Computed values

| compound | symmetry | system | method | remark | result | lab value |
|---|---|---|---|---|---|---|
| Ca2SnO4 | Pbam | on the lattice of Ca2PbO4 | DFT (PBE) | - | average electron effective mass 0.36 m0 | - |
| trigonal ZrPCl | No. 156 | - | HSE06@PBE | - | computed energy band gap 2.5 eV | - |
| Ag3Zn | Pm-3m | - | SevenNet-l3i5 (machine-learned potential) | without LO-TO splitting | highest phonon wavenumber at q = 0 (without LO–TO splitting) 151 cm-1 | - |
| monoclinic Nb3Ta3C4N2 | No. 6 | +4.5% uniaxial strain along [001] | DFT (PBE) | - | longest Nb–neighbour distance in the first coordination sphere 2.233 Å; mean transverse normal strain -1.274 % | - |
| tetragonal ordered Ga0.5Al0.5Sb | No. 115 | - | WC | - | volume 29 Å3/atom | - |
| delta-niobium mononitride | - | - | DFT (r2SCAN) | - | volume 11 Å3/atom | volume = 10.47 Å³/atom (diffraction) |
| orthorhombic ordered W0.25Mo0.75N | No. 43 | - | DFT (r2SCAN) | - | N(E) within ~0.4 eV of E_F 0.397 states/eV per atom; ΔE vs. C2/m order -2.186 meV atom⁻¹ | - |
| fluorite-type cobalt disilicide | No. 225 | - | DFT (PBE) | - | N(E) within ~0.2 eV of E_F 0.349 states/eV per atom; average v_F 7.433 10⁵ m/s | - |
| tetragonal Zr2Ba2N3F3 | No. 115 | - | HSE06@PBE | - | computed energy band gap 3.2 eV | - |
| GeTeSe4 | Cmmm | - | DFT (PBEsol) | - | volume 26 Å3/atom | - |
| tetragonal Bi2SnS2Te2 | No. 119 | - | DFT (PBE) | - | formation enthalpy -0.1 eV/atom | - |
| trigonal Al2GaN2As | No. 156 | - | revPBE | doubtful | N(E) within ~0.2 eV of E_F 0.169 states/eV per atom | - |